HISS gives the (110) facet of tetragonal CuBO2 (I-42d, tetragonal) (6.1 Å film) a theoretical band gap Eg of 4.30 eV.

hybrid DFT (HSE06) predicts that a substitutional silver impurity at the calcium site in monoclinic CaLa2RuO6 (P2_1/c, monoclinic) (1 in 4) (remark: doubtful) has a theoretical largest spacing between adjacent energy levels near the Fermi level of 0.742 eV.

DFT (PBEsol) predicts that an atomically thin sheet of Sb2SeS2 has a VBM depth below vacuum of 5.18 eV.

r2SCAN+D3(BJ) gives an atomically thin sheet of trigonal Sn2TeS6 (P-31m, trigonal) (1 layer) a VBM depth below vacuum of 6.33 eV.

DFT (r2SCAN) predicts that the (100) facet of orthorhombic AlGa2N3 (Cmc2_1, orthorhombic) (14.2 Å film) has a theoretical band gap Eg of 2.77 eV. Experiment gives AlGa2N3 (alloy, P63mc) a band gap of 4.09 eV (film, photoluminescence peak).

DFT (r2SCAN) gives monoclinic Hf3Zr2Ti2N7 (C2/m, monoclinic) a theoretical band gap Eg of 0.00 eV.

DFT (LDA) predicts that the (100) facet of orthorhombic Li2SrAsH (Cmcm, orthorhombic) (4.2 Å film) has a theoretical minimum direct energy gap of 1.452 eV.

SevenNet-l3i5+D3(BJ) (machine-learned potential) predicts that tetragonal K2NiCl5 (I4mm, tetragonal) has a Voigt–Reuss–Hill shear modulus of 6.47 GPa, a Young's modulus (Voigt–Reuss–Hill average) of 17.28 GPa, an elastic stiffness c11 of 25.70 GPa, an elastic stiffness c12 of 11.16 GPa, an elastic stiffness c13 of 14.50 GPa and an elastic stiffness c33 of 25.80 GPa.

rVV10 predicts that Bi substituting for Ta in TaMoS4 (R3m) (1 in 4) has a N(E) within ~0.4 eV of EF of 0.230 states/eV per atom.

DFT (r2SCAN) gives neutral interstitial hydrogen in monoclinic ZrCo3Si2 (C2/m, monoclinic) (36-atom cell) a maximum atomic displacement in the host lattice of 0.070 angstrom.

DFT (LDA) predicts that a neutral native lead interstitial in triclinic Pb3SSe2 (P-1, triclinic) (24-atom cell, from the pure elements) has a formation energy E_f of 2.88 eV.

SevenNet-l3i5 (machine-learned potential) gives tetragonal V2Cu5Ni (P-4m2, tetragonal) (remark: doubtful: the cell and its end members may not have kept one structure) a mixing energy relative to VNi3 and VCu3 in the I4/mmm structure of 13.46 meV/atom.

hybrid DFT (HSE06) gives the (10-10) surface of Ca3PdAl3Ge2 (P-62m) (12.0 Å film) a WF of 3.02 eV.

HSE06+D3 gives tetragonal Sb2H8IBr (P4mm, tetragonal) (remark: doubtful: the differences between the cells may be largely numerical noise or rounding) an incompressibility of 17 GPa.

SG4 gives the (110) facet of tetragonal Y2PtAl (P4/mmm, tetragonal) (7.5 Å film) (remark: doubtful: it includes the strain energy of another functional's geometry) a surface formation energy of 1.33 J/m^2.

rVV10 predicts that a substitutional vanadium impurity at the zirconium site in triclinic ZrBr2I2 (P-1, triclinic) (1 in 6) (remark: doubtful: it relaxed to a cell whose proportions differ from the given one's by over 8%) has a total spin magnetic moment of the cell of 1 μB and a maximum site-projected spin moment of 1.045 μB.

hybrid DFT (HSE06) gives orthorhombic OsFeP2 (Pmc2_1, orthorhombic) a heat of formation of -0.26 eV/atom.

DFT (LDA) gives tetragonal TiNb2Ru3 (P4/mmm, tetragonal) a N(E) within ~0.4 eV of EF of 0.939 states/eV per atom.

hybrid DFT (HSE06) predicts that the (101) surface of Sc5PtAu4 (P4/mmm) (9.9 Å film) has a WF of 3.62 eV.

DFT (r2SCAN) gives the (010) facet of orthorhombic Rb2NiS2 (Immm, orthorhombic) (10.7 Å film) a surface formation energy of 0.66 J/m^2.

PBEsol+DMFT predicts that rhombohedral MoCo3Si4 (R3, rhombohedral) has a largest persistent d-electron local moment in the paramagnet of 0.188 μB, a largest instantaneous d-shell moment m_inst of 1.673 μB and a quasiparticle mass enhancement of 1.312.

r2SCAN+rVV10 gives the (110) facet of cubic MgZrRhZn (F-43m, cubic) (9.1 Å film) a WF of 3.90 eV.

DFT (PBEsol) gives a substitutional barium impurity at the strontium site (site 1 of 2) in orthorhombic Sr2Bi2O7 (Imma, orthorhombic) (1 in 8) a substitution energy E_sub of 0.44 eV.

MACE-MPA-0+D3(BJ) (machine-learned potential) gives tetragonal Y4Cu4O4SeS3 (I4mm, tetragonal) a transverse elastic wave velocity in the polycrystal of 2.494 km s⁻¹ and a ΘD (elastic) of 335.6 K.